| Formula | Symmetry | System | Method | Remark | Highest-frequency Γ mode without LO–TO splitting [cm^-1] | experiment |
|---|---|---|---|---|---|---|
| SrAs2O6 | P-31m, no. 162 | - | PBE | without LO-TO splitting | 688 | - |
| L12 NaPb3 | - | - | r²SCAN | without LO-TO splitting | 139 | - |
| fluorite-type CoSi2 | Fm-3m | +1.5% uniaxial strain along [001] | PBEsol | without LO-TO splitting | 345 | - |
| Nb2Mo | P-3m1, no. 164 | - | PET-MAD-S 1.6 (machine-learned potential) | without LO-TO splitting | 169 | - |
| YP | Fm-3m, no. 225 | - | PBEsol | without LO-TO splitting | 256 | - |
| TiWRuCu | P4mm | - | PBEsol | without LO-TO splitting | 270 | - |
| Mo2TaC2N | P-3m1, no. 164 | - | r²SCAN | without LO-TO splitting | 681 | - |
| 2H-ZnS | - | [0001] axis strained uniaxially by -0.5% | PBEsol | without LO-TO splitting | 342 | unstrained ZnS (F-43m): highest zone-centre phonon = 277 cm⁻¹ (Raman scattering at room temperature) |
| Al2BAs3 | I-4m2, no. 119 | ε_biax = -0.5% in the (110) plane | PBEsol | without LO-TO splitting | 584 | - |
| GeSiC2 | P-4m2 | - | PBEsol | without LO-TO splitting | 778 | - |
| MgTiS3 | R-3, no. 148 | - | PBEsol | without LO-TO splitting | 355 | - |
| PbAs2O6 | P-31m, no. 162 | - | PBEsol | doubtful; without LO-TO splitting | 713 | - |
| NaLi2As | Fm-3m, no. 225 | - | LDA | without LO-TO splitting | 341 | - |
| AlB2-type VB2 | P6/mmm | +0.75% uniaxial strain along [11-20] | r²SCAN | without LO-TO splitting | 931 | - |
| HfTi2N3 | I4/mmm, no. 139 | - | PBEsol | without LO-TO splitting | 619 | - |
| hexagonal LiO | - | at 4.5 GPa | PBEsol | without LO-TO splitting | 840 | LiO (P63/mmc) at ambient pressure: highest zone-centre phonon = 790 cm⁻¹ (powder, Raman) |